Within HISS, D03 Fe3Ga (Fm-3m) (at 4 GPa) is found to have a near-Fermi-level density of states (DOS, window half-width ≈ 0.2 eV) of 0.279 states/eV per atom, a spin polarization near the Fermi level of -27.95 % and a maximum spin magnetic moment on a single atom of 3.273 μB. When Fe3Ga (Fm-3m) at ambient pressure is measured, the ordered moment is 1.7 μB (for Fe).
Ti$_2$MoSb (P4/mmm, tetragonal) was studied in optB88-vdW, where its near-Fermi-level density of states (DOS, window half-width ≈ 0.2 eV) equals 0.834 states/eV per atom and its mean carrier speed at the Fermi energy equals 3.059 10⁵ m/s.
Within PBEsol+SOC, ZnSbAs$_2$ (Cm, monoclinic) is found to have a near-Fermi-level density of states (DOS, window half-width ≈ 0.2 eV) of 0.373 states/eV per atom.
Y$_3$O (R-3c, rhombohedral) was studied in r2SCAN+SOC, where its near-Fermi-level density of states (DOS, window half-width ≈ 0.2 eV) equals 0.971 states/eV per atom.
Within r2SCAN+rVV10, Sc$_3$N (R-3c, rhombohedral) is found to have a near-Fermi-level density of states (DOS, window half-width ≈ 0.2 eV) of 1.161 states/eV per atom.
Within PBEsol, TiIrCoIn (F-43m) (on the lattice of ScIrCoIn) is found to have a near-Fermi-level density of states (DOS, window half-width ≈ 0.2 eV) of 0.423 states/eV per atom, a mean carrier speed at the Fermi energy of 3.364 10⁵ m/s, a spin polarization near the Fermi level of 81.09 % and a maximum spin magnetic moment on a single atom of 1.054 μB.
Within r2SCAN, NbIr$_3$ (Pm-3m, cubic) is found to have a near-Fermi-level density of states (DOS, window half-width ≈ 0.2 eV) of 0.344 states/eV per atom, a mean carrier speed at the Fermi energy of 6.540 10⁵ m/s, an isotropically averaged Drude plasma energy of 5.532 eV and a (ρλ)_avg over directions of 12.77 10⁻¹⁶ Ω m².
Within PBEsol, Ta$_2$W$_2$MoN$_5$ (P3m1, trigonal) (+0.8% uniaxial strain along [0001]) is found to have a near-Fermi-level density of states (DOS, window half-width ≈ 0.2 eV) of 0.413 states/eV per atom, a strain energy per atom of 1.154 meV/atom and a uniaxial stress (tension positive) of 4.638 GPa.
SrAlSi (Cmcm, orthorhombic) was studied in HLE17, where its near-Fermi-level density of states (DOS, window half-width ≈ 0.2 eV) equals 0.480 states/eV per atom.
Within r2SCAN, ordered Ba$_{0.5}$Sr$_{0.5}$Ga$_2$ (F-43m, cubic) is found to have a near-Fermi-level density of states (DOS, window half-width ≈ 0.2 eV) of 0.524 states/eV per atom, an isotropically averaged Drude plasma energy of 5.608 eV and a (ρλ)_avg over directions of 12.34 10⁻¹⁶ Ω m².
In4PSb3 (R3m) (-1.5% biaxial strain in the (0001) plane) was studied in PBEsol, where its near-Fermi-level density of states (DOS, window half-width ≈ 0.2 eV) equals 0.049 states/eV per atom, its strain energy per atom equals 4.361 meV/atom and its average of the two in-plane principal stresses (tension taken as positive) equals -1.476 GPa.
Within r2SCAN, TiMo$_5$AlAg (Pmm2, orthorhombic) is found to have a near-Fermi-level density of states (DOS, window half-width ≈ 0.2 eV) of 0.906 states/eV per atom.
Pd$_2$AgAu (P2/m, monoclinic) was studied in PBEsol, where its near-Fermi-level density of states (DOS, window half-width ≈ 0.2 eV) equals 0.587 states/eV per atom, its mean carrier speed at the Fermi energy equals 4.803 10⁵ m/s, its G$_{VRH}$ equals 54.25 GPa, its E$_{VRH}$ equals 147.5 GPa, its polycrystalline Poisson's ratio ν (Hill average) equals 0.360 and its polycrystalline longitudinal sound velocity equals 4.238 km s⁻¹.
Mo$_2$RuRh$_3$Si$_2$ (I4mm, tetragonal) (-1.6% uniaxial strain along [110]) was studied in r2SCAN, where its near-Fermi-level density of states (DOS, window half-width ≈ 0.2 eV) equals 0.432 states/eV per atom, its strain energy per atom equals 5.076 meV/atom and its uniaxial stress (tension positive) equals -7.848 GPa.
MgHfPd2 (Fm-3m) (+2% biaxial strain in the (111) plane) was studied in r2SCAN-L, where its near-Fermi-level density of states (DOS, window half-width ≈ 0.2 eV) equals 0.586 states/eV per atom, its mean carrier speed at the Fermi energy equals 5.945 10⁵ m/s, its strain energy per atom equals 8.254 meV/atom and its average of the two in-plane principal stresses (tension taken as positive) equals 3.923 GPa.
LaPd$_4$Zn (Cmmm, orthorhombic) (-4.5% biaxial strain in the (100) plane) was studied in r2SCAN, where its near-Fermi-level density of states (DOS, window half-width ≈ 0.2 eV) equals 0.321 states/eV per atom, its strain energy per atom equals 50.25 meV/atom and its average of the two in-plane principal stresses (tension taken as positive) equals -10.01 GPa.
Within r2SCAN, Co$_2$InGe$_2$ (P-3m1, trigonal) is found to have a near-Fermi-level density of states (DOS, window half-width ≈ 0.2 eV) of 0.341 states/eV per atom.
Within optB88-vdW, VNb$_2$ (I4/mmm, tetragonal) (on the lattice of VMo2) is found to have a near-Fermi-level density of states (DOS, window half-width ≈ 0.2 eV) of 1.407 states/eV per atom and a mean carrier speed at the Fermi energy of 4.314 10⁵ m/s.
Within r2SCAN, TiHfAu (P-3m1) (on the lattice of TiNbAu) is found to have a near-Fermi-level density of states (DOS, window half-width ≈ 0.2 eV) of 1.098 states/eV per atom, an isotropically averaged Drude plasma energy of 3.199 eV, a free-carrier plasma energy in the ab plane of 3.037 eV, a c-axis Drude plasma frequency of 3.499 eV, a (ρλ)_avg over directions of 11.94 10⁻¹⁶ Ω m² and an ab-plane ρ × λ of 13.35 10⁻¹⁶ Ω m².
In2Se (R-3m) (on the lattice of In2S) was studied in BLYP, where its near-Fermi-level density of states (DOS, window half-width ≈ 0.2 eV) equals 0.145 states/eV per atom.
SnGe3 (R3m) (+0.5% biaxial strain in the (0001) plane) was studied in HSE06, where its near-Fermi-level density of states (DOS, window half-width ≈ 0.2 eV) equals 0.023 states/eV per atom.
VTaCSe$_2$ (P3m1, trigonal) was studied in r2SCAN+D3(BJ), where its near-Fermi-level density of states (DOS, window half-width ≈ 0.2 eV) equals 0.220 states/eV per atom.
In$_2$GeSTe$_2$ (P3m1, trigonal) was studied in PBEsol, where its near-Fermi-level density of states (DOS, window half-width ≈ 0.2 eV) equals 0.444 states/eV per atom, its G$_{VRH}$ equals 15.81 GPa, its E$_{VRH}$ equals 42.89 GPa, its C$_{11}$ equals 79.05 GPa, its C$_{12}$ equals 37.03 GPa and its C$_{13}$ equals 41.16 GPa.
CaZnIn5 (P4/mmm) was studied in rSCAN, where its near-Fermi-level density of states (DOS, window half-width ≈ 0.2 eV) equals 0.378 states/eV per atom.
Within r2SCAN, Nb$_2$C (P4$_2$/mnm, tetragonal) is found to have a near-Fermi-level density of states (DOS, window half-width ≈ 0.2 eV) of 0.499 states/eV per atom, an isotropically averaged Drude plasma energy of 4.898 eV, a free-carrier plasma energy in the ab plane of 4.822 eV, a c-axis Drude plasma frequency of 5.047 eV, a (ρλ)_avg over directions of 10.94 10⁻¹⁶ Ω m² and an ab-plane ρ × λ of 11.27 10⁻¹⁶ Ω m².
Within PBEsol, TiTa$_2$VC$_3$ (R3m, rhombohedral) is found to have a near-Fermi-level density of states (DOS, window half-width ≈ 0.2 eV) of 0.617 states/eV per atom.
Within PBEsol, MnP-type NiSi (Pnma, orthorhombic) (-2% uniaxial strain along [001]) is found to have a near-Fermi-level density of states (DOS, window half-width ≈ 0.2 eV) of 0.234 states/eV per atom, a strain energy per atom of 2.146 meV/atom and a uniaxial stress (tension positive) of -2.963 GPa.
Within WC, ZrNbGaC (P-6m2) is found to have a near-Fermi-level density of states (DOS, window half-width ≈ 0.2 eV) of 0.351 states/eV per atom.
Pd$_3$Cu$_2$Ge (Cmmm, orthorhombic) (-2% uniaxial strain along [010]) was studied in SOGGA, where its near-Fermi-level density of states (DOS, window half-width ≈ 0.2 eV) equals 0.257 states/eV per atom, its strain energy per atom equals 2.100 meV/atom and its uniaxial stress (tension positive) equals -2.540 GPa.
Within PBEsol, Sc$_2$NiAs (Amm2, orthorhombic) (-3% biaxial strain in the (001) plane) is found to have a near-Fermi-level density of states (DOS, window half-width ≈ 0.2 eV) of 0.683 states/eV per atom, a mean carrier speed at the Fermi energy of 2.637 10⁵ m/s, a strain energy per atom of 22.37 meV/atom and an average of the two in-plane principal stresses (tension taken as positive) of -7.266 GPa.
La$_2$Ag$_3$NiAl$_2$ (P3m1, trigonal) was studied in OFR2, where its near-Fermi-level density of states (DOS, window half-width ≈ 0.2 eV) equals 0.767 states/eV per atom.
Within HSE06, AgCu$_2$In (Ama2, orthorhombic) is found to have a near-Fermi-level density of states (DOS, window half-width ≈ 0.2 eV) of 0.283 states/eV per atom.